Simulation summary

## TiVC2 (R-3m, #166), +2% biaxial strain parallel to (11-20)
PBE results
mean atomic volume: 9.8 Å³/atom

## ZnCdSc4Se8 (C2, #5)
PBEsol results
mean atomic volume: 27.8 Å³/atom

## Sn6O (P-31m)
GFN1-xTB (tight binding) results
remark: doubtful: it relaxed to a cell whose proportions differ from the given one's by over 8%
mean atomic volume: 18.1 Å³/atom

## SrCaSn2O6 (Fm-3m, #225), pressurized to 7.5 GPa
rigid-ion Morse (force field) results
mean atomic volume: 12.7 Å³/atom

## hexagonal copper monoselenide, pressurized to 2.5 GPa
SevenNet-l3i5 (machine-learned potential) results
mean atomic volume: 19.7 Å³/atom
experiment: CuSe (P63/mmc) at ambient pressure: volume = 19.31 Å³/atom (diffraction)

## Ta4Si3Ge (Cmmm)
LDA results
mean atomic volume: 15.4 Å³/atom

## Sn5Cd3O8 (Cm, #8)
rVV10 results
mean atomic volume: 18.4 Å³/atom

## LiCaGa2 (F-43m, #216)
PET-MAD-S 1.6 (machine-learned potential) results
mean atomic volume: 18.9 Å³/atom

## MgAgInSn (F-43m, #216)
PET-OMAD-S (machine-learned potential) results
mean atomic volume: 21.9 Å³/atom

## TaNb2TiN4 (R3m, #160)
revPBE results
mean atomic volume: 10.7 Å³/atom

## BST50 (P4/mmm, #123)
MACE-MPA-0 (machine-learned potential) results
mean atomic volume: 12.7 Å³/atom

## Sr3Ti2ZrO9 (P4/mmm, #123)
LDA results
mean atomic volume: 12.3 Å³/atom

## stannite Cu2ZnGeTe4
CHGNet 0.3.0 (machine-learned potential) results
mean atomic volume: 28.0 Å³/atom

## GaAlN2 (P3m1, #156)
PBEsol results
mean atomic volume: 10.9 Å³/atom

## Na2La2O3Se (Imm2, #44)
PBE+D3(BJ) results
mean atomic volume: 21.5 Å³/atom

## Hf2SnGeO8 (Immm, #71), pressurized to 2.5 GPa
MACE-MPA-0 (machine-learned potential) results
mean atomic volume: 11.8 Å³/atom